Computed values

- SbO2 (space group C2/c), on the lattice of BiO2: SCAN+rVV10 calculated VBM–CBM gap 1.98 eV; vs expt.: unstrained SbO2 (Pna21): band gap 3.26 eV (powder, UV-vis absorption at room temperature)
- Ga3As2Sb (space group P31m): HSE calculated E_g (direct) 0.482 eV
- AsNY₂ (space group P4/mmm), under an applied pressure of 10 GPa: r²SCAN lowest Γ-point phonon frequency excluding acoustic modes (imaginary reported as negative) -157.2 cm⁻¹
- BiSe₄Tl₃ (space group I4/mmm): HSE density of electronic states g(E) within roughly 0.2 eV on either side of the Fermi level 0.393 states/eV per atom
- O₆PbRuSc₂ (space group R3): r²SCAN (remark: without LO-TO splitting) highest Γ-point phonon frequency 628 cm⁻¹
- AlHf₂Ti (space group P4/mmm): HSE density of electronic states g(E) within roughly 0.2 eV on either side of the Fermi level 0.631 states/eV per atom, ⟨v_F⟩ 3.453 10⁵ m/s
- Ta2Ge3 (space group I4/mmm): r²SCAN density of electronic states g(E) within roughly 0.2 eV on either side of the Fermi level 0.407 states/eV per atom, unscreened plasma energy averaged over polarisation directions 4.412 eV, free-carrier plasma energy in the ab plane 3.573 eV, ħω_p,c 5.734 eV, ρ_0λ averaged over transport directions 15.92 10⁻¹⁶ Ω m², in-plane ρ_0 × λ (⊥ c) 21.77 10⁻¹⁶ Ω m²
- wurtzite MgSe (space group P63mc): r²SCAN cell volume per atom 26.3 Å3/atom
- N₂SnY (space group R3̄m): PET-OMat-S (machine-learned potential) cell volume per atom 15.0 Å3/atom
- AgCsLi₂S₄Sn₂ (space group Cm): r²SCAN B_0 10 GPa
- Mg3HgS2Se2 (space group R3m): SevenNet-0 (machine-learned potential) B_0 48 GPa
- SrTiNb2O8 (space group C2/m): r²SCAN CBM effective mass 1.43 m0
- CaK₂Te₂ (space group Ibam): r²SCAN formation energy per atom -1.43 eV per atom
- KNaAg2C4N4 (space group P2/m), at 4 GPa: mTASK calculated VBM–CBM gap 3.47 eV
- BrI₂ (space group C2): r²SCAN+D3(BJ) cell volume per atom 40.6 Å3/atom
- BeGeNa₂SSe₃ (space group P1), (001) plane strained biaxially by +0.75%: GGA-PBEsol cell volume per atom 23.1 Å3/atom
- MgNb₂Ni₃ (space group P4/mmm): r²SCAN cell length a 2.765 Å, c-axis lattice parameter 10.90 Å, density ρ 7.693 g/cc, average nearest-neighbor distance 2.659 Å, shortest Ni–neighbor distance in the first coordination shell 2.639 Å, maximum first-shell Ni–neighbour separation r_max 2.765 Å
- CuGaLa₂Sb (space group P4/mmm): HISS calculated VBM–CBM gap 0.00 eV
- C₂MgPTi₄ (space group P6̄m2): r²SCAN+SOC calculated VBM–CBM gap 0.00 eV
- AgAl₂Zn₄ (space group C2/m): r²SCAN (remark: without LO-TO splitting) highest Γ-point phonon frequency 508 cm⁻¹
- RhScZn₄ (space group F4̄3m): HSE formation energy per atom -0.55 eV per atom
- HgSeTe₃Zn₃ (space group R3m), under an applied pressure of 3 GPa: r²SCANh calculated VBM–CBM gap 0.86 eV
- A15 Nb₃Sb, under biaxial strain of +2.4% in the (110) plane, other dimensions fixed: r²SCAN electron-phonon coupling parameter 0.415, 300 K electron mean free path 4.122 nm; vs expt.: unstrained Nb3Sb (A15, Pm-3n): electron–phonon coupling constant 0.3
- Cu₆InSn (space group Fm3̄m): HSE (remark: doubtful: it includes the strain energy of another functional's geometry) formation energy per atom -0.01 eV per atom
- RuSc₂Zn₂ (space group I4/mmm): r²SCAN (remark: doubtful) density of electronic states g(E) within roughly 0.2 eV on either side of the Fermi level 0.279 states/eV per atom
- HfRu₃Ta₂ (space group P4/mmm): AM05 (remark: doubtful: it includes the strain energy of another functional's geometry) formation energy per atom -0.42 eV per atom
- In6Sb3Te2Se (space group C2/m), on the lattice of Y6Sb3Te2Se: HSE calculated VBM–CBM gap 0.00 eV
- BP (space group Fmm2): GFN1-xTB (tight binding) cell volume per atom 16.0 Å3/atom; vs expt.: BP (F-43m): volume 11.77 Å³/atom (diffraction)
- BaMg₂O₃ (space group Immm), (100) plane strained biaxially by +1.6%: r²SCAN maximum first-shell Ba–neighbour separation r_max 2.900 Å, ε_zz (z normal to the (100) plane) -1.497 %
- AlCu₂Ni (space group I4/mmm): MACE-MPA-0 (machine-learned potential) cell volume per atom 12.0 Å3/atom
- ordered Hf₀.₅Ti₀.₅O₂ (space group Pmc2₁): GGA-PBEsol lowest Γ-point phonon frequency excluding acoustic modes (imaginary reported as negative) 29.49 cm⁻¹, directionally averaged lattice thermal conductivity κ_L at 300 K 3.047 W m-1 K-1, mean phonon thermal conductivity κ_ph at 300 K, excluding phonon-isotope scattering 3.050 W m-1 K-1
- Al₄Ni₅Ta (space group P4/mmm): HSEsol density of electronic states g(E) within roughly 0.2 eV on either side of the Fermi level 0.379 states/eV per atom